rev-vdW-DF2 gives MgSr<sub>2</sub>Ba (Fm-3m, No. 225) an enthalpy of formation of 0.0 eV atom⁻¹. HSE06 gives ordered Cd<sub>0.5</sub>Hg<sub>0.5</sub>Se<sub>0.5</sub>S<sub>0.5</sub> (Cc, No. 9) a computed band gap E<sub>g</sub> of 0.9 eV. GFN1-xTB (tight binding) predicts that In3AlP2As2 (P3m1) (-1.5% uniaxial strain along [1-100]) (remark: without LO-TO splitting) has a highest Γ-point phonon frequency of 365 1/cm. optB86b-vdW gives α-V2O5 (Pmmn) (-1.5% biaxial strain in the (100) plane) a computed minimum vertical band gap of 1.998 eV. In the lab, unstrained V2O5 (Pmmn) shows a smallest direct gap of 2.3 eV (powder, diffuse reflectance). SevenNet-l3i5 (machine-learned potential) gives MgVGe (P4/nmm) (remark: without LO-TO splitting) a highest Γ-point phonon frequency of 280 1/cm. LDA gives elemental nitrogen (C222<sub>1</sub>, No. 20) (at a pressure of 3 GPa) a computed minimum vertical band gap of 6.256 eV. In the lab, N2 (Pa-3) shows an optical gap of 8.5 eV (film, 6 K, VUV absorption). r2SCAN+D3(BJ) predicts that ordered Hf<sub>0.5</sub>Ti<sub>0.5</sub>SeTe (P-3m1, No. 164) (+1% [11-20] uniaxial strain) (remark: without LO-TO splitting) has a highest Γ-point phonon frequency of 272 1/cm. SevenNet-l3i5 (machine-learned potential) gives L12 Pd<sub>3</sub>Ti (-1% (001) biaxial strain) an average volume per atom of 15 Å^3/atom. In the lab, unstrained Pd3Ti (Pm-3m) shows a volume of 13.94 Å³/atom (diffraction). HSE06 predicts that Sn<sub>3</sub>NiCo<sub>2</sub> (C2/m, No. 12) (fixed Co<sub>2</sub>NiAl<sub>3</sub> cell) has a computed band gap E<sub>g</sub> of 0.0 eV. N12 gives VGeAs (I4mm) (remark: without LO-TO splitting) a highest Γ-point phonon frequency of 254 1/cm. SCAN+rVV10 predicts that TiZrHfTe<sub>6</sub> (R3, No. 146) has an electronic density of states near the Fermi level (within about 0.4 eV) of 0.387 states/eV per atom. r2SCAN+D3(BJ) gives WHfMo2S8 (P-6m2) a min. optical phonon freq. at Γ (imag. as negative) of 15.89 1/cm. PBEsol predicts that ordered Mg<sub>1.5</sub>Zn<sub>0.5</sub>SiO<sub>4</sub> (R-3m, No. 166) has a G<sub>H</sub> of 107.6 GPa, an E<sub>VRH</sub> of 270.8 GPa, a single-crystal elastic constant C11 of 334.4 GPa, a single-crystal elastic constant C12 of 121.5 GPa and a single-crystal elastic constant C13 of 106.0 GPa. HSE06+D3(BJ) predicts that NbS2 (R-3m) (at 0.5 GPa) has a computed band gap E<sub>g</sub> of 0.0 eV. When NbS2 (2H, P63/mmc) at ambient pressure is measured, the band gap is 0 eV (a metal, no gap). r2SCAN predicts that Rh<sub>2</sub>Ir<sub>3</sub>La (P6/mmm, No. 191) has an average volume per atom of 18 Å^3/atom. LDA predicts that Zn<sub>2</sub>BeHgS<sub>2</sub>Se<sub>2</sub> (P2, No. 3) has a conduction-band effective mass of 0.13 m0. HSE06 gives ScK<sub>2</sub>RbBr<sub>6</sub> (R3, No. 146) a computed band gap E<sub>g</sub> of 4.9 eV. PBEsol predicts that ZnTaSi<sub>2</sub> (P4/mmm, No. 123) (remark: doubtful) has a mean Fermi speed of 5.338 10⁵ m/s. LDA gives SnPd<sub>2</sub>Au (P4/mmm, No. 123) (fixed AuAg<sub>2</sub>Sn cell) an electronic density of states near the Fermi level (within about 0.2 eV) of 0.486 states/eV per atom and a mean Fermi speed of 5.445 10⁵ m/s. CHGNet 0.3.0 (machine-learned potential) gives ZrNi2P2 (I4/mmm) (+1% biaxial strain in the (100) plane, other dimensions held) (remark: without LO-TO splitting) a highest Γ-point phonon frequency of 300 1/cm. PET-OMAD-S (machine-learned potential) predicts that VMoGe4 (C2/m) has a G<sub>H</sub> of 115.8 GPa, an E<sub>VRH</sub> of 277.6 GPa, a Poisson's ratio (Hill) of 0.199, a speed of sound (longitudinal, polycrystalline) of 6.081 km/s, a shear sound speed (polycrystalline) of 3.728 km/s and a Debye temperature Θ<sub>D</sub> from the average sound velocity of 502.1 K. PET-OMAD-S (machine-learned potential) gives YAgSn (P-6m2) an incompressibility of 72 GPa. r2SCAN predicts that Ga<sub>5</sub>In<sub>2</sub>Sb<sub>7</sub> (R3m, No. 160) (remark: without LO-TO splitting) has a highest Γ-point phonon frequency of 219 1/cm. OFR2 gives WMoTa<sub>2</sub>C<sub>3</sub> (R3m, No. 160) (remark: doubtful: it includes the strain energy of another functional's geometry) an enthalpy of formation of -0.3 eV atom⁻¹.